DFT results

VFe3Si2 (No. 164)
functional: r2SCAN meta-GGA
average volume per atom: 10.8 Å^3/atom

CsBSe3 (No. 9)
functional: r2SCAN+rVV10
average volume per atom: 28.5 Å^3/atom
measured: CsBSe3 (P21/c): volume 28.56 Å³/atom (diffraction)

Rb3K2InI6 (No. 12)
functional: r2SCAN+rVV10
average volume per atom: 45.5 Å^3/atom

CaOs2P2 (No. 139)
functional: r2SCAN meta-GGA
average volume per atom: 16.2 Å^3/atom